Simulation summary

PBE+D3(BJ) predicts that ordered GaTe0.5Se0.5 (P-3m1, no. 164) has a volume of 27.2 Å³ per atom.
MACE-MPA-0 (machine-learned potential) predicts that B2 AuMg has a volume of 18.0 Å³ per atom. When it is measured, the volume is 17.31 Å³/atom (diffraction).
PW91 predicts that LiSSbSe (Pm, no. 6) has a volume of 23.5 Å³ per atom.
r2SCAN gives Be2Na2O3 (P2_1/c, no. 14) a volume of 8.9 Å³ per atom.
r2SCAN gives zinc-blende Sn0.5Ge0.5 a volume of 28.8 Å³ per atom.
MACE-MPA-0 (machine-learned potential) predicts that SiO2 (Fd-3m) has a volume of 17.3 Å³ per atom. In experiments on it, the volume is 15.04 Å³/atom (diffraction).
rigid-ion Morse (force field) gives ordered Sn0.5Si0.5O2 (C2, no. 5) a volume of 19.9 Å³ per atom.
r2SCAN predicts that GeLaO7SiY (P1, no. 1) has a volume of 14.3 Å³ per atom.